DFT results

ZrW5N6 [P-31m, No. 162] / PET-OMat-S (machine-learned potential) / elastic constant C44 272.6 GPa
ordered Ge2.5Si0.5N4 [I-4, No. 82] / PET-OMAD-S+D3(BJ) (machine-learned potential) / elastic constant C44 152.9 GPa
Ta3V7C6 [P-62m, No. 189] / PET-MAD-S 1.6 (machine-learned potential) / elastic constant C44 92.97 GPa / Poisson's ratio (Hill average) 0.279 / longitudinal speed of sound in a polycrystal 6.508 km/s / transverse speed of sound in a polycrystal 3.603 km/s / elastic Debye temperature 547.2 K
B2 MgAg / DFT-PBEsol / elastic constant C44 56.05 GPa / melting point 1088 K / Poisson's ratio (Hill average) 0.309 / longitudinal speed of sound in a polycrystal 4.316 km/s / transverse speed of sound in a polycrystal 2.269 km/s / elastic Debye temperature 290.0 K; vs experiment: C44 = 47.5 GPa (at 300 K, by ultrasonic pulse-echo, on a single crystal), melting point = 820 °C
NiGe2 [P-3m1] / MACE-MPA-0 (machine-learned potential) / elastic constant C44 4.52 GPa / Poisson's ratio (Hill average) 0.459 / longitudinal speed of sound in a polycrystal 3.633 km/s / transverse speed of sound in a polycrystal 1.002 km/s / elastic Debye temperature 135.8 K
PbSi4C5 [P3m1] / PET-OMAD-S (machine-learned potential) / elastic constant C44 98.61 GPa
body-centered cubic metallic lithium / AM05 / elastic constant C44 12.97 GPa / Poisson's ratio (Hill average) 0.347; vs experiment: C44 = 9.6 GPa (single crystal), Poisson's ratio = 0.35 (298 K, Hill average of elastic constants measured by nanoindentation)
CaMgTa2N4 [I-4m2] / PET-OMat-S (machine-learned potential) / elastic constant C44 101.3 GPa
niobium mononitride (NbN) [Fm-3m, No. 225], at the lattice parameters of HfN / DFT (r2SCAN) / elastic constant C44 66.35 GPa / Poisson's ratio (Hill average) 0.313 / longitudinal speed of sound in a polycrystal 6.842 km/s / transverse speed of sound in a polycrystal 3.573 km/s / elastic Debye temperature 525.9 K; vs experiment: unstrained NbN (Fm-3m): C44 = 117 GPa (295 K, neutron scattering), Poisson's ratio = 0.26 (sound velocity), Debye temperature = 363 K (calorimetric, heat capacity); unstrained NbN (hexagonal epsilon-NbN, P63/mmc): longitudinal speed of sound = 8.77 km/s (ceramic, 300 K, ultrasonic interferometry), transverse speed of sound = 4.91 km/s (ceramic, 300 K, ultrasonic interferometry)
MnFePt6 [Fm-3m] / DFT-PBE / elastic constant C44 109.1 GPa / largest spin moment on one atom 3.794 μB / Poisson's ratio (Hill average) 0.323 / longitudinal speed of sound in a polycrystal 4.380 km/s / transverse speed of sound in a polycrystal 2.242 km/s / elastic Debye temperature 302.9 K
NbNiCu2 [F-43m, No. 216] / PET-OMat-S (machine-learned potential) / elastic constant C44 76.21 GPa / Poisson's ratio (Hill average) 0.427 / longitudinal speed of sound in a polycrystal 4.827 km/s / transverse speed of sound in a polycrystal 1.722 km/s / elastic Debye temperature 246.4 K
MgCoO2 [P3m1, No. 156] / MACE-MPA-0 (machine-learned potential) (remark: not the ground state) / elastic constant C44 50.04 GPa